Calculated properties

Crystal, Symmetry, Theory, Mean atomic volume [Å3/atom], experiment
C5H11N3S, P21/c, r2SCAN+rVV10, 9.0, "volume = 9.18 Å³/atom (213 K, diffraction)"
CrCeBa2O6, I4/mmm, r2SCAN+U, 14.4, -
GaIn4Rh5, P4/mmm, r²SCAN, 15.9, -
Rb2Pb2Te2S, C2/m, r2SCAN+rVV10, 40.0, -
PdPm2RaO5, P4/mbm, r²SCAN, 15.1, -
Al2Mg2EuN4, Cm, r²SCAN, 12.2, -
Cu3Si, I4/mmm, r²SCAN, 11.6, -
Ag4CuPd3O8, C2/m, r²SCAN, 13.1, -